First-principles data

BEEF-vdW run on N5SiZr4 (R-3m, #166) finished: volume per atom = 11 Å³/atom
vdW-DF2 run on zirconium ruthenium nitride (ZrRu2N) (P4/nmm, #129) finished: volume per atom = 14 Å³/atom
HSE06 run on As5B6Sb (Pm, #6), -3% biaxial strain in the (100) plane finished: volume per atom = 14 Å³/atom
r²SCAN run on magnesium yttrium telluride (Mg3YTe4) (Cmmm, #65), +3% biaxial strain in the (001) plane finished: volume per atom = 29 Å³/atom
PBEsol run on NaCl-type lutetium bismuthide, -0.5% uniaxial strain along [001] finished: volume per atom = 29 Å³/atom
r²SCAN run on AgInSn (P4mm), at 4 GPa finished: volume per atom = 22 Å³/atom
PBEsol run on intermetallic Mo6Al7 (R-3m, #166) finished: volume per atom = 15 Å³/atom
rigid-ion Morse (force field) run on rock-salt strontia (Fm-3m, #225), +1% biaxial strain in the (110) plane finished: volume per atom = 17 Å³/atom [measured: unstrained SrO (Fm-3m): volume 17.18 Å³/atom (diffraction)]
r²SCAN run on intermetallic PdAuAg2In6 (P2, #3) finished: volume per atom = 23 Å³/atom
r²SCAN run on ScVTa2O8 (P2) finished: volume per atom = 11 Å³/atom
PET-OMat-S (machine-learned potential) run on K2SnHfSe4 (Imma) finished: volume per atom = 29 Å³/atom
r²SCAN run on intermetallic SrAuNi4 (P-6m2, #187) finished: volume per atom = 16 Å³/atom
MEAM (force field) run on intermetallic Cr3Fe5 (Cmmm, #65) finished: volume per atom = 12 Å³/atom
PET-OMat-S (machine-learned potential) run on hafnium titanium nitride (HfTi2N3) (C2/m, #12), -1% biaxial strain in the (010) plane finished: volume per atom = 10 Å³/atom
HSE06 run on TiW2 (P63/mmc) finished: volume per atom = 17 Å³/atom
LDA run on titanium nitride bromide (TiNBr) (R-3m, #166) finished: volume per atom = 15 Å³/atom [measured: TiNBr (Pmmn): volume 18.26 Å³/atom (diffraction)]
CHGNet 0.3.0 (machine-learned potential) run on delta-Al3Pd2, +1% uniaxial strain along [1-100] finished: volume per atom = 16 Å³/atom
HSE06 run on AsGa3In3Sb5 (Pm, #6) finished: volume per atom = 32 Å³/atom
SevenNet-l3i5 (machine-learned potential) run on intermetallic Nb3IrPdIn3 (P-6, #174) finished: volume per atom = 19 Å³/atom
PBEsol run on Pb2SeTe3Zn2 (P-4m2, #115) finished: volume per atom = 34 Å³/atom
PET-MAD-S 1.6 (machine-learned potential) run on barium copper bismuth arsenide (Ba2Cu2BiAs) (P-6m2, #187), P-6m2 order with 0% unlike pairs finished: volume per atom = 28 Å³/atom
PET-OMat-S (machine-learned potential) run on F4La2SrTe2 (I4/mmm, #139), -1% uniaxial strain along [001] finished: volume per atom = 21 Å³/atom
r²SCAN run on barium strontium vanadium oxide (Ba3SrV2O8) (Amm2, #38) finished: volume per atom = 15 Å³/atom
r²SCAN run on lithium hexafluoromolybdate(IV) (Li2MoF6) (P312, #149) finished: volume per atom = 11 Å³/atom [measured: Li2MoF6 (P42/mnm): volume 11.21 Å³/atom (diffraction)]
PET-OMat-S (machine-learned potential) run on neptunium iron silicide (NpFe2Si2) (I4/mmm, #139) finished: volume per atom = 15 Å³/atom
PET-OMat-S (machine-learned potential) run on La3LuIn4 (P4/mmm) finished: volume per atom = 30 Å³/atom
r2SCAN+D4 run on BrCl2I (P-1, #2) finished: volume per atom = 32 Å³/atom
HSE06+D3 run on indium gallium oxide (InGaO3) (Cmc2_1, #36), -1% biaxial strain in the (010) plane finished: volume per atom = 13 Å³/atom [measured: unstrained InGaO3 (P63/mmc): volume 11.42 Å³/atom (diffraction)]
optB88-vdW run on Al3As4In3Sb2 (P3m1, #156) finished: volume per atom = 28 Å³/atom
GFN1-xTB (tight binding) run on NbS3Se3W2 (P3m1, #156) (remark: doubtful: it relaxed to a cell whose proportions differ from the given one's by over 8%) finished: volume per atom = 17 Å³/atom
r²SCAN run on YCoSi2 (Cmcm) finished: volume per atom = 16 Å³/atom
PET-OMat-S (machine-learned potential) run on HfZr2Ni4Ge4 (Immm), +1% uniaxial strain along [100] finished: volume per atom = 15 Å³/atom